Calculated properties

crystal & symmetry & functional & remark & result & lab value \\
\hline
Cs$_{3}$InO$_{3}$ & P2$_{1}$/c, #14 & r2SCAN+rVV10 & - & dE_g/dP 111 meV/GPa; calculated derivative of the band gap with respect to ln V -3.86 eV; calculated change in the smallest direct energy gap per unit volumetric strain -3.91 eV; bulk modulus 34.6 GPa & - \\
La2ZnPdO6 & P21/c & DFT (r2SCAN) & - & dE_g/dP 19.8 meV/GPa; calculated derivative of the band gap with respect to ln V -3.13 eV; calculated change in the smallest direct energy gap per unit volumetric strain -3.17 eV; bulk modulus 158 GPa & - \\
Ca$_{2}$CuFeO$_{3}$S & P4/nmm, #129 & DFT (r2SCAN) & - & dE_g/dP 45.8 meV/GPa; calculated derivative of the band gap with respect to ln V -4.95 eV; calculated change in the smallest direct energy gap per unit volumetric strain -4.95 eV; log-log slope of magnetic moment versus volume 0.19; bulk modulus 108 GPa & - \\
C$_{2}$H$_{9}$N$_{5}$O$_{7}$ & P$\bar{1}$, #2 & r2SCAN+rVV10 & - & dE_g/dP -101 meV/GPa; calculated derivative of the band gap with respect to ln V 2.79 eV; calculated change in the smallest direct energy gap per unit volumetric strain 2.19 eV; bulk modulus 27.5 GPa & - \\
NaY(CO$_{3}$)F$_{2}$ & Pnma, #62 & DFT (r2SCAN) & - & dE_g/dP 16.2 meV/GPa; calculated derivative of the band gap with respect to ln V -1.21 eV; calculated change in the smallest direct energy gap per unit volumetric strain -0.88 eV; bulk modulus 74.5 GPa & - \\
CH$_{2}$ClF (chlorofluoromethane) & P2$_{1}$, #4 & r2SCAN+rVV10 & - & dE_g/dP 22.5 meV/GPa; calculated derivative of the band gap with respect to ln V -0.21 eV; calculated change in the smallest direct energy gap per unit volumetric strain -0.12 eV; bulk modulus 9.5 GPa & - \\
ScIrZn4 & F-43m & DFT (r2SCAN) & - & dE_g/dP 4.5 meV/GPa; calculated derivative of the band gap with respect to ln V -0.67 eV; calculated change in the smallest direct energy gap per unit volumetric strain -0.67 eV; bulk modulus 148 GPa & - \\
RbBO$_{2}$ (rubidium metaborate) & R$\bar{3}$c, #167 & DFT (r2SCAN) & - & dE_g/dP 148 meV/GPa; calculated derivative of the band gap with respect to ln V -4.22 eV; calculated change in the smallest direct energy gap per unit volumetric strain -4.22 eV; bulk modulus 28.5 GPa & - \\
Tl$_{2}$CrO$_{4}$ (thallium chromate) & Pnma, #62 & DFT (r2SCAN) & - & dE_g/dP -121 meV/GPa; calculated derivative of the band gap with respect to ln V 3.11 eV; calculated change in the smallest direct energy gap per unit volumetric strain 2.67 eV; bulk modulus 25.7 GPa & - \\
C$_{8}$H$_{7}$NO$_{6}$ & P2$_{1}$/m, #11 & r2SCAN+rVV10 & - & dE_g/dP 39.7 meV/GPa; calculated derivative of the band gap with respect to ln V -0.75 eV; calculated change in the smallest direct energy gap per unit volumetric strain -0.90 eV; bulk modulus 19.0 GPa & - \\
LiMnO(PO$_{4}$) & P$\bar{1}$, #2 & r2SCAN+U & - & dE_g/dP 54.0 meV/GPa; calculated derivative of the band gap with respect to ln V -6.23 eV; calculated change in the smallest direct energy gap per unit volumetric strain -6.55 eV; log-log slope of magnetic moment versus volume 0.29; bulk modulus 115 GPa & - \\
CaAuScS$_{3}$ & Cmcm, #63 & DFT (r2SCAN) & - & dE_g/dP -19.2 meV/GPa; calculated derivative of the band gap with respect to ln V 0.89 eV; calculated change in the smallest direct energy gap per unit volumetric strain 0.85 eV; bulk modulus 46.5 GPa & - \\
ordered BeTe$_{0.6}$Se$_{0.4}$ & I$\bar{4}$m2, #119 & DFT (r2SCAN) & - & dE_g/dP -41.6 meV/GPa; calculated derivative of the band gap with respect to ln V 2.76 eV; calculated change in the smallest direct energy gap per unit volumetric strain 2.73 eV; bulk modulus 66.3 GPa & - \\
CrThS$_{3}$ & Pnma, #62 & DFT (r2SCAN) & - & dE_g/dP -35.0 meV/GPa; calculated derivative of the band gap with respect to ln V 2.71 eV; calculated change in the smallest direct energy gap per unit volumetric strain 2.40 eV; log-log slope of magnetic moment versus volume 0.32; bulk modulus 77.4 GPa & - \\
C$_{12}$H$_{8}$O$_{2}$S & P2$_{1}$, #4 & r2SCAN+rVV10 & - & dE_g/dP -186 meV/GPa; calculated derivative of the band gap with respect to ln V 1.89 eV; calculated change in the smallest direct energy gap per unit volumetric strain 1.74 eV; bulk modulus 10.2 GPa & - \\
CsNa$_{3}$Li$_{12}$Ge$_{4}$O$_{16}$ & I4/m, #87 & DFT (r2SCAN) & - & dE_g/dP 61.8 meV/GPa; calculated derivative of the band gap with respect to ln V -4.41 eV; calculated change in the smallest direct energy gap per unit volumetric strain -4.35 eV; bulk modulus 71.4 GPa & - \\
Bi2Fe2Ga2O9 & Pbam & r2SCAN+U & - & dE_g/dP -0.9 meV/GPa; calculated derivative of the band gap with respect to ln V 0.08 eV; calculated change in the smallest direct energy gap per unit volumetric strain 0.03 eV; log-log slope of magnetic moment versus volume 0.03; bulk modulus 93.9 GPa & - \\
KEuIrH₆ & F4̄3m & DFT (r2SCAN) & - & dE_g/dP -55.1 meV/GPa; calculated derivative of the band gap with respect to ln V 2.13 eV; calculated change in the smallest direct energy gap per unit volumetric strain 2.13 eV; log-log slope of magnetic moment versus volume 0.02; bulk modulus 38.8 GPa & - \\
gamma-sodium aluminate & - & DFT (r2SCAN) & - & dE_g/dP 76.2 meV/GPa; calculated derivative of the band gap with respect to ln V -6.11 eV; calculated change in the smallest direct energy gap per unit volumetric strain -6.11 eV; bulk modulus 80.1 GPa & - \\
SrBr$_{2}$·H$_{2}$O & Pnma, #62 & DFT (r2SCAN) & - & dE_g/dP 140 meV/GPa; calculated derivative of the band gap with respect to ln V -4.03 eV; calculated change in the smallest direct energy gap per unit volumetric strain -4.03 eV; bulk modulus 28.8 GPa & - \\
ZnInON & Pmc2$_{1}$, #26 & DFT (r2SCAN) & - & dE_g/dP 18.9 meV/GPa; calculated derivative of the band gap with respect to ln V -2.55 eV; calculated change in the smallest direct energy gap per unit volumetric strain -2.35 eV; bulk modulus 135 GPa & - \\
Tb$_{2}$O$_{3}$ (terbium(III) oxide) & Ia$\bar{3}$, #206 & DFT (r2SCAN) & 4f levels left out & dE_g/dP 25.8 meV/GPa; calculated derivative of the band gap with respect to ln V -3.93 eV; calculated change in the smallest direct energy gap per unit volumetric strain -4.16 eV; bulk modulus 153 GPa & bulk modulus 148 GPa (C-type cubic bixbyite, powder, 300 K, high-pressure XRD) \\
C$_{26}$H$_{10}$F$_{2}$N$_{4}$Se$_{2}$ & P$\bar{1}$, #2 & r2SCAN+rVV10 & - & dE_g/dP -11.3 meV/GPa; calculated derivative of the band gap with respect to ln V 0.15 eV; calculated change in the smallest direct energy gap per unit volumetric strain -0.10 eV; bulk modulus 13.4 GPa & - \\
InGaAl₂S₆ & #15 & DFT (r2SCAN) & - & dE_g/dP -61.8 meV/GPa; calculated derivative of the band gap with respect to ln V 1.41 eV; bulk modulus 22.8 GPa & - \\